Calculations on Sr$_2$VNbO$_6$ (No. 12) (ferromagnetic (010) planes stacked antiferromagnetically) with r²SCAN yield a total magnetic moment per atom of 0.00 μB/atom.
Calculations on CuAg3Zn2Si2S8 (P1) (-2% uniaxial strain along [010]) with PBEsol yield a hole effective mass (harmonic mean over directions) of 0.661 mₑ, an energy difference ΔE with respect to the unstrained lattice of 1.706 meV/atom and a longitudinal stress in uniaxial tension (+) or compression (−) of -1.346 GPa.
Calculations on KGdTe$_2$ (No. 166) with CAM-B3LYP yield a volume per atom of 36.8 A^3/atom. When it is measured, the volume is 35.66 Å³/atom (diffraction).
Calculations on Pb4P5N3 (R3) with OFR2 yield an E$_f$ of 0.17 eV per atom.